DFT results

DFT (r2SCAN) run on GaAl2N3 (space group Cmc2_1, #36) finished: GH = 126.2 GPa, VRH Young's modulus = 314.6 GPa, Voigt-Reuss-Hill Poisson ratio ν_VRH = 0.246, empirically predicted hardness HV = 19.06 GPa, longitudinal wave speed cL in a polycrystal = 9.365 km s⁻¹
PET-OMAD-S (machine-learned potential) run on Lu6In2O (space group Fm-3m, #225) (remark: without LO-TO splitting) finished: ω_max(Γ) = 296 1/cm
DFT (r2SCAN) run on LiNi2P2 (space group I4/mmm, #139), (001) plane strained biaxially by +3% finished: lattice parameter a = 3.851 Å, lattice parameter c = 8.931 Å, density = 4.670 g/cm3, mean nearest-neighbor separation = 2.353 Å, shortest P nearest-neighbour distance = 2.174 Å, largest P–ligand distance in the first coordination shell = 2.241 Å; vs experiment: unstrained LiNi2P2 (I4/mmm): a = 3.764, c = 9.202 Å (diffraction)
DFT (PBEsol) run on VRu3O8 (space group Immm, #71) finished: electronic density of states near the Fermi level (within about 0.4 eV) = 0.573 states/eV per atom, GH = 97.45 GPa, VRH Young's modulus = 260.8 GPa, Voigt-Reuss-Hill Poisson ratio ν_VRH = 0.338, longitudinal wave speed cL in a polycrystal = 7.783 km s⁻¹, shear sound speed (polycrystalline) = 3.852 km s⁻¹
DFT (r2SCAN) run on Nb3CoAl3Ga2 (space group P-62m, #189) finished: V/N = 15.4 Å3/atom
DFT (r2SCAN) run on PtAuIn (space group Imma, #74) (remark: without LO-TO splitting) finished: ω_max(Γ) = 197 1/cm
DFT (PBEsol) run on Hf6N2O (space group P-31m, #162) (remark: without LO-TO splitting) finished: ω_max(Γ) = 505 1/cm
BEEF-vdW run on GaBiO4 (space group Cmmm, #65), +2.25% shear deformation between [100] and [001] (remark: doubtful) finished: min. optical phonon freq. at Γ (imag. as negative) = 86.74 1/cm
PET-OMat-S (machine-learned potential) run on RhMn (space group R-3m, #166) (remark: not the ground state) finished: min. optical phonon freq. at Γ (imag. as negative) = -82.96 1/cm
hybrid DFT (HSE06) run on Sr2NiCuSb2 (space group P-6m2), -2.4% biaxial strain in the (0001) plane finished: electronic density of states near the Fermi level (within about 0.2 eV) = 0.191 states/eV per atom, strain energy Es = 15.51 meV/atom, avg. in-plane stress (+ = tension) = -4.219 GPa
hybrid DFT (HSE06) run on HfNbBN (space group R3m, #160), cell parameters taken from HfNbCN finished: electronic density of states near the Fermi level (within about 0.2 eV) = 0.286 states/eV per atom, mean magnitude of the group velocity on the Fermi surface = 7.043 10⁵ m/s
hybrid DFT (HSE06) run on RuAuZn2 (space group Fm-3m) (remark: without LO-TO splitting) finished: ω_max(Γ) = 201 1/cm